DFT results

PBEsol predicts that Ba4Zr3SnO12 [P4/mmm] ((001) plane strained biaxially by +2%) has an out-of-plane strain normal to (001) of -0.998 %. PBEsol gives Mg2Pt [P6_222] ((10-10) plane strained biaxially by -1%) a theoretical band gap E_g of 0.00 eV. PET-OMat-S (machine-learned potential) gives AgNiPdSn [Amm2] a mean atomic volume of 16.2 Å³/atom. PBEsol gives La3FeAl2O9 [P4/mmm] a net magnetic moment μ of 0.17 μ_B/atom. PBE gives beta-LiAl [Fd-3m] a lowest zone-centre optic mode frequency (negative when imaginary) of 266.2 1/cm. PBEsol predicts that Co2Ni2SiGe3 [Pm] ((001) plane strained biaxially by -0.8%) has a mean atomic volume of 12.5 Å³/atom. PBE gives monoclinic CoGe (biaxially strained by +2.4% in the (001) plane, cell otherwise fixed) a density of states within about 0.2 eV of the Fermi energy of 0.609 states/eV per atom. r2SCAN+D3(BJ) predicts that GeBr4 [P21/c] has a mean atomic volume of 34.2 Å³/atom. Experiment gives GeBr4 (P21/c) a volume of 34.68 Å³/atom (93 K, diffraction). PBE predicts that Pb2HfSnO6 [Pmm2] has a mean atomic volume of 14.4 Å³/atom. PBE gives wurtzite InSb [P6_3mc] ((11-20) plane strained biaxially by +2.4%) a c lattice constant of 7.854 Å, a ρ of 5.269 g/cm^3, a mean nearest-neighbour (NN) spacing of 2.879 Å, a minimum first-shell coordination distance d_min of Sb of 2.879 Å, a first-shell Sb bond distance (max.) of 2.918 Å and an out-of-plane strain normal to (11-20) of -1.485 %. Experimentally, InSb (P63mc) has a = 4.571, c = 7.522 Å (nanostructure, X-ray diffraction). Experimentally, unstrained InSb (F-43m) has a density of 5.8 g/cm³. LAK gives a nanosheet of WMoSe4 (in-plane uniaxial ε = +2.4%, ⊥ shortest lattice translation) an ionization potential of 5.39 eV. LDA predicts that Fe2PtPd [Cmmm] has a density of states within about 0.2 eV of the Fermi energy of 0.662 states/eV per atom, an average v_F of 4.272 10⁵ m/s, a spin polarization around the Fermi energy of -46.58 % and a max. atomic spin moment m_s of 2.874 Bohr magnetons. PBE predicts that BaSrTi2O6 [Amm2] (-0.75% uniaxial strain along [001]) has a strain energy per atom of 0.168 meV per atom and a uniaxial stress (+ tensile, − compressive) of -0.397 GPa. PET-OMat-S+D3(BJ) (machine-learned potential) predicts that BaSrHfZrO6 [Pmmm] has a mean atomic volume of 14.4 Å³/atom. PET-OMAD-S (machine-learned potential) gives InGaTe2 [P4/mmm] a K_0 of 50 GPa. PBE gives SrMgH4 [P4/mmm] a ρ of 2.556 g/cm^3, a mean nearest-neighbour (NN) spacing of 2.243 Å, a lattice parameter along the a axis of 3.724 Å, a c lattice constant of 5.432 Å and an average nearest-neighbor distance at the 9-coordinate H site of 2.461 Å.